Computed values

Compound, Symmetry, System, Method, Remark, Result, lab value
orthorhombic Zn7SSe6, Imm2, -, MS2, -, calculated max. energy gap near E_F 1.711 eV; calculated E_gap (HOMO-LUMO) 1.711 eV, -
orthorhombic Ga3PAs2, C2221, -, DFT (LDA), -, calculated max. energy gap near E_F 0.755 eV; calculated E_gap (HOMO-LUMO) 0.755 eV, -
orthorhombic Mg3Cd4ZnO8, Pmm2, -, HISS, -, calculated max. energy gap near E_F 2.936 eV; calculated E_gap (HOMO-LUMO) 2.936 eV, -
rhombohedral SnGe3SeTe3, R3m, "neutral missing tellurium atom (next to 6 Ge), 32-atom cell", DFT (r2SCAN), -, calculated max. energy gap near E_F 0.442 eV; calculated E_gap (HOMO-LUMO) 0.442 eV, -
monoclinic BaCaC2O6, P21/m, "phosphorus-on-oxygen substitution (site 4 of 4), 1 in 24", CAM-B3LYP, doubtful: the cell isn't fully relaxed, calculated max. energy gap near E_F 5.189 eV; calculated E_gap (HOMO-LUMO) 5.189 eV; total spin moment per cell 1 μB; largest single-site spin moment (m_max) 0.242 μB, -
wurtzite cadmium selenide, -, "palladium-on-cadmium substitution, 1 in 18", hybrid DFT (HSE06), doubtful, calculated max. energy gap near E_F 0.778 eV; calculated E_gap (HOMO-LUMO) 0.778 eV, "undoped CdSe (hexagonal, P63mc): band gap 1.74 eV"
W2S3Se, Imm2, "neutral Se vacancy, 24-atom cell", DD-PBE0, -, calculated max. energy gap near E_F 0.901 eV; calculated E_gap (HOMO-LUMO) 0.901 eV, -
KPtO6I, P312, "F substituting for O, 1 in 18", r2SCAN+D3(BJ)-ATM, doubtful, calculated max. energy gap near E_F 0.994 eV, -
triclinic RbSbS2, P-1, "phosphorus-on-sulfur substitution (site 3 of 4), 1 in 16", DD-RSH-CAM, doubtful, calculated max. energy gap near E_F 1.670 eV, -
tetragonal cesium tetrachloroplatinate, P4/mmm, "neutral missing chlorine atom, 28-atom cell", DD-RSH-CAM, -, calculated max. energy gap near E_F 4.989 eV; calculated E_gap (HOMO-LUMO) 4.989 eV; total spin moment per cell 1 μB; largest single-site spin moment (m_max) 0.635 μB, -
Bi2O2ClBr, -, "neutral Br vacancy in a sheet, under -2% of biaxial strain in its plane, 24-atom cell", hybrid DFT (HSE06), -, calculated max. energy gap near E_F 3.144 eV; calculated E_gap (HOMO-LUMO) 0.000 eV, -
Ge11C, C2, "Ga substituting for Ge (site 6 of 6), 1 in 22", hybrid DFT (HSE06), -, calculated max. energy gap near E_F 0.342 eV; calculated E_gap (HOMO-LUMO) 0.000 eV, -
monoclinic LiBa2GaS4, P21/m, -, DFT (LDA), -, calculated max. energy gap near E_F 1.983 eV; calculated E_gap (HOMO-LUMO) 1.983 eV, band gap 3.54 eV (diffuse reflectance)
tetragonal AgFe2GaTe4, I-42m, "rhodium-on-iron substitution, 1 in 8", hybrid DFT (HSE06), -, calculated max. energy gap near E_F 1.198 eV; calculated E_gap (HOMO-LUMO) 1.198 eV; total spin moment per cell 1 μB; largest single-site spin moment (m_max) 3.596 μB, -
Mo5S7SeTe2, -, "iodine-on-tellurium substitution (site 2 of 2) in a sheet, 16.7% I", HISS, doubtful, calculated max. energy gap near E_F 1.095 eV, -
tetragonal YSc6InN8, P4/mmm, -, CAM-B3LYP, -, calculated max. energy gap near E_F 4.203 eV; calculated E_gap (HOMO-LUMO) 4.203 eV, -
8H-zinc sulfide, -, -, DFT (r2SCAN), -, calculated max. energy gap near E_F 2.720 eV; calculated E_gap (HOMO-LUMO) 2.720 eV, band gap 3.83 eV (8H)
monoclinic Si5Ge4Sn, Cm, "neutral germanium interstitial, 30-atom cell", hybrid DFT (HSE06), -, calculated max. energy gap near E_F 0.510 eV; calculated E_gap (HOMO-LUMO) 0.000 eV, -
SbGaTe3, P-1, "neutral Te vacancy (site 1 of 3), 30-atom cell", B3PW91, -, calculated max. energy gap near E_F 1.196 eV; calculated E_gap (HOMO-LUMO) 1.196 eV, -
thortveitite-type indium germanate, C2/m, "ruthenium-on-indium substitution, 1 in 6", DFT (PBEsol), -, calculated max. energy gap near E_F 1.602 eV; calculated E_gap (HOMO-LUMO) 0.000 eV, undoped In2Ge2O7 (C2/m): band gap 4.43 eV
Ba3Ti2PbO9, Amm2, "neutral Ba vacancy (site 1 of 2), 30-atom cell", hybrid DFT (HSE06), "doubtful: the run may have ended in a false, metastable or unconverged electronic or spin state", calculated max. energy gap near E_F 1.129 eV; calculated E_gap (HOMO-LUMO) 0.000 eV; total spin moment per cell 0.500 μB; largest single-site spin moment (m_max) 0.220 μB, -
orthorhombic Cd3ZnTe4, Pmc21, -, DFT (PBEsol), -, calculated max. energy gap near E_F 0.758 eV; calculated E_gap (HOMO-LUMO) 0.758 eV, -
zinc-blende ZnSe, F-43m, "Ge substituting for Zn, 1 in 16", DD-RSH-CAM, -, calculated max. energy gap near E_F 1.927 eV; calculated E_gap (HOMO-LUMO) 1.927 eV, "undoped ZnSe (F-43m): band gap 2.67 eV (300 K, direct)"
orthorhombic In2Ga2Al3Sb7, Imm2, "neutral gallium on the indium site, 28-atom cell", r2SCANh, -, calculated max. energy gap near E_F 1.212 eV; calculated E_gap (HOMO-LUMO) 1.212 eV, -